First-principles data

Calculations on GeVCSn (P-4m2) with LDA yield a DOS within ~0.2 eV of E_F of 0.671 states/eV per atom, a spin polarization near the Fermi level of 16.66 % and a maximum spin magnetic moment on a single atom of 0.790 μB.
Calculations on layered perovskite Sr2MoO4 (I4/mmm) (at 2 GPa) with PET-OMAD-S (machine-learned potential) yield a V/N of 13.6 Å3/atom.
With PBEsol, we obtain for T′-La2CuO4 (I4/mmm) (+3.6% uniaxial strain along [110]) a cell parameter a of 4.020 Å, a unit cell dimension c of 12.39 Å, a mass density of 6.729 g/cm³, a mean nearest-neighbour distance of 2.215 Å, a d_min(La–first shell) of 2.369 Å and a longest La bond length in the first coordination shell of 2.369 Å. Experimentally, unstrained La2CuO4 (Cmce) has a density of 7.03 g/cm³ (single crystal, annealed in N2). Experimentally, unstrained La2CuO4 (tetragonal K2NiF4 type, I4/mmm) has a = 3.778, c = 13.093 Å.
Calculations on ordered AlP0.5Sb0.5 (P-4m2) (uniaxially strained by +2.4% along [100]) with PET-OMat-S (machine-learned potential) yield an E(ε) − E(0) of 4.315 meV atom⁻¹ and a uniaxial stress (+ tensile, − compressive) of 2.201 GPa.
Calculations on In4NSb3 (P3m1) with SCAN (remark: doubtful: it includes the strain energy of another functional's geometry) yield a formation enthalpy of 0.13 eV atom⁻¹.
Calculations on Sr2ZrTiO6 (Amm2) (started as Amm2) with rigid-ion Morse (force field) (remark: doubtful) yield a V/N of 13.3 Å3/atom.
With LDA, we obtain for ordered In0.5Ga0.5P0.5As0.5 (R3m) ((0001)-plane biaxial strain: +2.4%, cell clamped out of plane) a mean nearest-neighbour distance of 2.478 Å, a d_min(In–first shell) of 2.547 Å and a longest In bond length in the first coordination shell of 2.578 Å.
With PBE, we obtain for an isolated sheet of CoBr2 (remark: not the ground state; doubtful) a maximum spin magnetic moment on a single atom of 0.926 μB.
Calculations on Cu2NiSn (Pm) ([100] axis strained by +1%, remaining dimensions unchanged) with PBE yield a computed bandgap of 0.00 eV.
With MACE-MPA-0 (machine-learned potential), we obtain for Bi3SbSe3Te3 (Cm) a V/N of 33.3 Å3/atom.
With PBE+D3(BJ), we obtain for InTaCl8 (P2) (remark: doubtful) an electron effective mass of 2.18 m0.
Calculations on PdAuAg6 (P4/mmm) (-0.8% (001) biaxial strain) with MACE-MPA-0 (machine-learned potential) yield a V/N of 17.5 Å3/atom.
With HSE06@PBE, we obtain for ordered Mg0.25Zn0.75O (Pm) (shear strain of +4.5% between the [100] and [001] directions) a computed bandgap of 2.99 eV. In the lab, Mg0.25Zn0.75O (alloy, wurtzite, P63mc) shows a band gap of 3.8 eV (film, 300 K, optical absorption).
With r2SCAN, we obtain for MgCuBi (F-43m) (in the unit cell of MgNiBi) a DOS within ~0.2 eV of E_F of 0.140 states/eV per atom.
With r2SCAN, we obtain for ordered Sn0.5Si1.5GeC (Cm) (-1% (001) biaxial strain) a longest Si bond length in the first coordination shell of 2.092 Å and a lattice strain perpendicular to the (001) planes of 0.681 %.
Calculations on alpha-Ti with RPBE yield a V/N of 17.9 Å3/atom. In the lab, Ti (P63/mmc) shows a volume of 17.66 Å³/atom (diffraction).
Calculations on Y2AsPSe8 (I-4m2) with SevenNet-l3i5 (machine-learned potential) yield an elastic modulus C44 of 14.51 GPa, a Poisson's ratio (Voigt–Reuss–Hill average) of 0.353, a v_L (polycrystal) of 3.427 km s⁻¹, an isotropic aggregate V_S of 1.634 km s⁻¹ and a Θ_D (elastic) of 176.5 K.
Calculations on ordered W0.5Mo0.5Te0.5Se1.5 (P1) (uniaxially strained by +2% along [001]) with HSE06@PBE yield a computed smallest valence-to-conduction band gap at the same k-point of 1.541 eV.
Calculations on Hf5CN4 (R-3m) (uniaxially strained by +2% along [0001]) with PBE yield a DOS within ~0.2 eV of E_F of 0.278 states/eV per atom.
With PBE, we obtain for RuCoPtSi6 (P3m1) a mass density of 6.557 g/cm³, a mean nearest-neighbour distance of 2.365 Å, a cell parameter a of 3.851 Å, a unit cell dimension c of 10.32 Å and a ⟨d_NN⟩ (Pt site, 8-fold coordination) of 2.523 Å.
Calculations on Ga3PAs2 (P3m1) (-0.75% (0001) biaxial strain) with HSE06@PBE yield a computed bandgap of 1.37 eV.
Calculations on TiWO5 (Pmn21) with PW91 (remark: doubtful: it includes the strain energy of another functional's geometry) yield a formation enthalpy of -2.50 eV atom⁻¹.
With GFN1-xTB (tight binding), we obtain for SnSi6Ge7 (C2) (-1% (100) biaxial strain) a V/N of 23.4 Å3/atom.
Calculations on an isolated sheet of Ge2PBr (strained +2.4% along both in-plane axes) with HSE06 yield a CBM depth below vacuum of 4.41 eV.